First-principles data

[GGA-PBEsol] NiIrGe₂ (Pmn2₁, #31), -2% equibiaxial strain in (001): longest distance from Ge to its first shell of neighbours = 2.615 Å, strain normal to the (001) plane = 2.469 %
[PET-OMAD-S (machine-learned potential)] Cd₂PdPt (C2/m, #12): shear modulus (Hill average) = 45.64 GPa, Young's modulus (Hill average) = 123.3 GPa, Poisson's ratio (Hill average) = 0.351, longitudinal speed of sound in a polycrystal = 3.914 km/s, transverse speed of sound in a polycrystal = 1.874 km/s, elastic Debye temperature = 244.9 K
[rev-vdW-DF2] ordered W₀.₅Mo₀.₅O₃ (P2₁/m, #11), +1% equibiaxial strain in (001): energy relative to the unstrained cell = 2.169 meV/atom, mean in-plane stress, positive in tension = 2.809 GPa
[PBE+D3(BJ)] In₄P₃Cl₃ (P1̄, #2): volume = 24.5 Å³ per atom
[MACE-MPA-0 (machine-learned potential)] ordered Y₂Ga₀.₅Al₀.₅As₃ (P3m1, #156) (remark: without LO-TO splitting): highest zone-center phonon frequency = 325 cm⁻¹
[HSE06 hybrid DFT] ordered Mg₀.₅Hg₀.₅In₂S₄ (F4̄3m, #216), +1.5% equibiaxial strain in (110): calculated smallest direct gap = 1.901 eV
[HSE06 hybrid DFT] BN, atomically thin sheet, biaxial strain ε_∥ = +1%: calculated band gap = 5.66 eV
[GW (G0W0@PBE)] LiI (Fm-3m), at 4 GPa: calculated band gap = 5.99 eV [experiment: LiI (rock salt, Fm-3m) at ambient pressure: band gap = 6.1 eV (mostly low-temperature values)]
[MACE-MPA-0 (machine-learned potential)] NbHfO₄ (P4/mmm, #123): bulk modulus = 273 GPa
[GGA-PBE] ZrPbO₂Se (P4/mmm, #123): hole mass (harmonic mean over directions) = 0.179 m_e, shear modulus (Hill average) = 52.29 GPa, Young's modulus (Hill average) = 133.7 GPa, elastic constant C11 = 271.8 GPa, elastic constant C12 = 101.0 GPa
[HSE06@PBE] La₂SSe₂ (P6̄m2, #187): calculated band gap = 2.23 eV
[PET-OMat-S (machine-learned potential)] WC (P6₃mc, #186) (remark: without LO-TO splitting): highest zone-center phonon frequency = 685 cm⁻¹
[HSE06 hybrid DFT] anatase TiO2 (I41/amd), -3% biaxial strain in the (110) plane, other dimensions held: calculated smallest direct gap = 3.978 eV [experiment: unstrained TiO2 (anatase, I41/amd): smallest direct gap = 3.98 eV (experiment quoted from earlier work)]
[r2SCAN meta-GGA] MnCuBaF₇ (C2/c, #15): net magnetic moment = 0.00 μB per atom
[PET-OMAD-S (machine-learned potential)] ordered CsAgBr₁.₅Cl₁.₅ (Fmm2, #42): formation energy = -1.10 eV per atom
[PBE+D3(BJ)] Sn₃Cd₃Zn₂O₈ (P4mm, #99), external pressure of 2 GPa: change in volume = -8.179 %
[DFT-LDA] HgScPd₂ (Fm3̄m, #225), at the lattice parameters of Pd₂AuHg: density of states within about 0.2 eV of the Fermi level = 0.595 states/eV per atom, elastic constant C11 = 162.1 GPa, elastic constant C12 = 191.1 GPa, elastic constant C44 = 78.09 GPa
[PBE+D3(BJ)] TlGaSeTe (P-6m2), -1.5% uniaxial strain along [1-100]: calculated band gap = 0.00 eV
[rev-vdW-DF2] H₂TeO₄ (P2₁2₁2₁, #19), (001)-plane biaxial strain: -2.25%, cell clamped out of plane: calculated band gap = 1.53 eV
[GGA-PBE] B2S2Te (I41md): lowest optical phonon at the zone centre (negative if imaginary) = 90.36 cm⁻¹, mean electronic relative permittivity = 8.277, long-wavelength refractive index (mean over directions) = 2.877
[r2SCAN meta-GGA] Ga₂BaH₂ (P3̄m1, #164), uniaxial strain ε = -3% along [0001]: lattice constant a = 4.534 Å, lattice constant c = 4.808 Å, density = 5.408 g/cm³, mean distance to the nearest neighbour = 1.872 Å, shortest distance from Ba to its first shell of neighbours = 2.681 Å, longest distance from Ba to its first shell of neighbours = 2.681 Å [experiment: unstrained Ga2BaH2 (P-3m1): a = 4.529, c = 4.899 Å]
[GGA-PBE] ilmenite TiCoO₃, +3% equibiaxial strain in (101̄0): lattice constant c = 14.42 Å, density = 4.805 g/cm³, mean distance to the nearest neighbour = 1.916 Å, shortest distance from Ti to its first shell of neighbours = 1.868 Å, longest distance from Ti to its first shell of neighbours = 2.165 Å, strain normal to the (10-10) plane = -2.643 % [experiment: unstrained TiCoO3 (R-3): density = 5 g/cm³; unstrained TiCoO3 (ilmenite type, R-3): a = 5.066, c = 13.918 Å (298 K, X-ray diffraction)]
[GGA-PBEsol] RuNiSi2 (P21), -3% uniaxial strain along [001]: lowest optical phonon at the zone centre (negative if imaginary) = 139.1 cm⁻¹
[GGA-PBEsol] D022 GaMn₃, uniaxial [100] strain of +3%, laterally clamped (remark: doubtful): energy relative to the unstrained cell = 5.922 meV/atom